DFT results

1. Pb4Ti3TeO13 (R3m): DFT-r2SCAN atomic volume 13.2 Å3/atom
2. TcGaSi (I4/mmm): DFT-r2SCAN atomic volume 14.9 Å3/atom
3. TaBSe (R-3m): r2SCAN+rVV10 atomic volume 15.0 Å3/atom
4. thorium tin selenide ThSnSe (P4/nmm): r2SCAN+rVV10 atomic volume 26.3 Å3/atom
5. zirconium cadmium oxide Zr4Cd2O (C2/m): DFT-r2SCAN atomic volume 19.4 Å3/atom
6. In17Mo3SbO36 (P1): DFT-HSE06 atomic volume 12.4 Å3/atom
7. Zr36Ge18N19 (P-6m2), nonmagnetic calculation: DFT-r2SCAN atomic volume 15.7 Å3/atom
8. Nb2Fe3Al intermetallic (P63/mmc): DFT-r2SCAN atomic volume 13.9 Å3/atom
9. CuPtAsSe2 (Cmc21): DFT-r2SCAN atomic volume 19.5 Å3/atom
10. Ti(CO3)2 (P21/c): r2SCAN+rVV10 atomic volume 10.8 Å3/atom
11. molybdenum zinc nitride Mo3Zn2N (P4132): r2SCAN+rVV10 atomic volume 12.8 Å3/atom
12. barium cobalt oxide Ba2CoO4 (P21/c): DFT-r2SCAN atomic volume 16.9 Å3/atom; vs expt.: volume 16.64 Å³/atom (293 K, diffraction)
13. V2MoRu intermetallic (Fm-3m): DFT-r2SCAN atomic volume 13.8 Å3/atom
14. SrSc2Pt3 intermetallic (Pnma): DFT-r2SCAN atomic volume 20.7 Å3/atom
15. zinc beryllium oxide ZnBeO2 (Pna21): DFT-r2SCAN atomic volume 9.0 Å3/atom
16. potassium sodium indium arsenide K2NaInAs2 (Ibam): r2SCAN+rVV10 atomic volume 28.7 Å3/atom; vs expt.: volume 29.26 Å³/atom (diffraction)
17. cadmium beryllium sulfide CdBeS2 (I-42d): r2SCAN+rVV10 atomic volume 18.8 Å3/atom
18. yttrium rhodium carbide Y6Rh2C (P21/c): DFT-r2SCAN atomic volume 24.3 Å3/atom
19. barium platinum silicide Ba2PtSi3 (Fmmm): DFT-r2SCAN atomic volume 25.6 Å3/atom
20. ordered Ti2Ga0.5Al0.5N (P-6m2): DFT-r2SCAN atomic volume 13.0 Å3/atom
21. SrCa2V2O8 (R-3): r2SCAN+U atomic volume 13.1 Å3/atom
22. magnesium vanadium oxide Mg3VO4 (P2/c): r2SCAN+U atomic volume 9.5 Å3/atom
23. luzonite-type In0.75Ga0.25As (P-43m): r2SCANh atomic volume 26.7 Å3/atom
24. Ba2ZnTeO6 (R-3m): DFT-r2SCAN atomic volume 14.1 Å3/atom
25. Hf3SiN2 (P63/mmc): DFT-r2SCAN atomic volume 13.7 Å3/atom
26. monoclinic ZnAs2: r2SCAN+rVV10 atomic volume 22.9 Å3/atom; vs expt.: volume 23.29 Å³/atom (diffraction)
27. strontium gallium nitride SrGaN (P4/nmm): DFT-HSE06 atomic volume 18.7 Å3/atom
28. TlZnF3 (Pm-3m): DFT-r2SCAN atomic volume 14.0 Å3/atom
29. ordered Hf0.125Zr0.875OSe (R3): r2SCANh atomic volume 16.5 Å3/atom
30. Pb16CoAlO32 (P2), no spin: DFT-r2SCAN atomic volume 14.4 Å3/atom
31. beta-Sr2SiO4 (P21/c): r2SCAN+rVV10 atomic volume 13.8 Å3/atom
32. CaGeO3 perovskite (Pnma): r2SCANh atomic volume 10.2 Å3/atom; vs expt.: volume 10.32 Å³/atom (diffraction)